Computed values

tetragonal SrCrSb [P4/nmm] was studied in HSE06, where its volume per atom equals 28 Å³ per atom. Within r2SCAN+rVV10, BeHCl [Cmc21] is found to have a volume per atom of 14 Å³ per atom. Within r2SCAN, monoclinic CsAg2F7 [C2/c] (NM calculation) is found to have a volume per atom of 18 Å³ per atom. Within r2SCAN, hexagonal BaTcO3 [P63/mmc] is found to have a volume per atom of 15 Å³ per atom. rhombohedral InVI3 [R3c] was studied in r2SCAN+U+rVV10, where its volume per atom equals 35 Å³ per atom. LaBe2H7 [P21] was studied in PBEsol, where its volume per atom equals 10 Å³ per atom. Within r2SCAN, Sr3Bi2Fe2O9 [Fmm2] is found to have a volume per atom of 15 Å³ per atom. rhombohedral Mg2ZnMoO6 [R3] was studied in r2SCANh, where its volume per atom equals 10 Å³ per atom. Within PBE, monoclinic La2InCrO6 [P21/c] is found to have a volume per atom of 13 Å³ per atom. Within PBE, tetragonal MnCuSb [P4/nmm] is found to have a volume per atom of 16 Å³ per atom. Within r2SCAN+rVV10, tetragonal Rb4CrAsP2 [I4/m] is found to have a volume per atom of 31 Å³ per atom. Cs2PtCl6 [Fm-3m] was studied in PBE, where its volume per atom equals 33 Å³ per atom. Measurements on it find a volume of 29.41 Å³/atom (diffraction).